First-principles data

We ran PET-OMat-S (machine-learned potential) on WRh2 (space group Immm) and found that its lowest optical phonon at the zone centre (negative if imaginary) is 103.2 cm⁻¹. When α-CdSO4 (at 2 gigapascals) is calculated with r²SCAN, the lattice constant a is 6.586 Å, the lattice constant b is 4.644 Å, the lattice constant c is 4.676 Å, the density is 4.841 g/cm³, the mean distance to the nearest neighbour is 1.601 Å and the shortest distance from S to its first shell of neighbours is 1.469 Å. In experiments on CdSO4 (Pmn21), a = 6.558, b = 4.698, c = 4.719 Å (diffraction, on the paper's own axes). In experiments on CdSO4 (Pmn21) at ambient pressure, the density is 4.691 g/cm³ (given as specific gravity). We ran LDA on AlB3P2Sb2 (space group Cmm2) and found that its lowest optical phonon at the zone centre (negative if imaginary) is 106.2 cm⁻¹. When MgCu2Sn2 (space group C2/m) is calculated with PBEsol, the volume is 19.8 Å³ per atom. We ran HISS on Co2Al2SnSi (space group Imma) and found that its calculated band gap is 0.00 eV. We ran r²SCAN on AlBN2 (space group P-4m2) (at 7.5 gigapascals) and found that its change in volume is -2.561 %. When Sc6CoO12 (space group R-3) is calculated with PBEsol, the net magnetic moment is 0.16 μB per atom. When Cu2In (space group Cmcm) (+1.5% (001) biaxial strain, out-of-plane dimension fixed) is calculated with MS-B86bl, the density of states within about 0.2 eV of the Fermi level is 0.280 states/eV per atom. When WNbS2Se2 (space group P-6m2) (in the WVS2Se2 lattice) is calculated with rVV10, the density of states within about 0.2 eV of the Fermi level is 0.537 states/eV per atom. We ran PET-OMat-S+D3(BJ) (machine-learned potential) on Pt3HgO6 (space group Cmmm) and found that its bulk modulus is 195 GPa. When full-Heusler Ba2AuSb is calculated with GAM, the volume is 38.3 Å³ per atom. We ran AM05+SOC on ZrAuCu (space group P-6m2) and found that its volume is 16.4 Å³ per atom. We ran r²SCAN on YAlTe3 (space group P21/m) and found that its mean distance from the Y site to its 6 nearest neighbours is 3.107 Å. We ran PET-OMAD-S (machine-learned potential) on AgTaPt2 (space group Pmm2) and found that its shear modulus (Hill average) is 65.86 GPa, its Young's modulus (Hill average) is 179.8 GPa, its Poisson's ratio (Hill average) is 0.365, its longitudinal speed of sound in a polycrystal is 4.166 km/s, its transverse speed of sound in a polycrystal is 1.919 km/s and its elastic Debye temperature is 256.7 K. We ran r²SCAN on BaYNi2Si2 (space group P4mm) (remark: doubtful: it relaxed to a cell whose proportions differ from the given one's by over 8%; without LO-TO splitting) and found that its highest zone-center phonon frequency is 346 cm⁻¹. When ZrP2O6F2 (space group P-3m1) is calculated with M06, the calculated smallest direct gap is 6.943 eV. When LaYSe3 (space group Pnma) is calculated with r²SCAN, the lowest optical phonon at the zone centre (negative if imaginary) is 23.14 cm⁻¹, the mean electronic relative permittivity is 7.041 and the long-wavelength refractive index (mean over directions) is 2.654. When ScZrZn2 (space group Fm-3m) is calculated with vdW-DF-cx, the density of states within about 0.2 eV of the Fermi level is 0.933 states/eV per atom and the mean Fermi velocity is 2.536 10⁵ m/s. When zircon-type YVO4 (sheared by +1.5% between the [001] and [100] axes) is calculated with HSE06 (remark: without LO-TO splitting), the highest zone-center phonon frequency is 939 cm⁻¹. In the lab, unstrained YVO4 (I41/amd) shows a highest zone-centre phonon of 891.1 cm⁻¹ (Raman). When NbW3 (space group P4/mmm) is calculated with PBEsol, the longitudinal speed of sound in a polycrystal is 5.271 km/s, the transverse speed of sound in a polycrystal is 2.795 km/s and the elastic Debye temperature is 368.6 K. When YScIn2N4 (space group C2/m) is calculated with r2SCAN+rVV10 (remark: doubtful), the hole mass (harmonic mean over directions) is 0.432 m_e. We ran PET-OMAD-S (machine-learned potential) on LaLu3S4TeSe (space group P1) and found that its formation energy is -1.75 eV per atom. When TaTi3CN (space group Cm) is calculated with rev-vdW-DF2, the density of states within about 0.2 eV of the Fermi level is 0.743 states/eV per atom. We ran PBEsol on LuMgNO (space group P4/mmm) (+2% biaxial strain in the (110) plane) and found that its lowest optical phonon at the zone centre (negative if imaginary) is 86.58 cm⁻¹.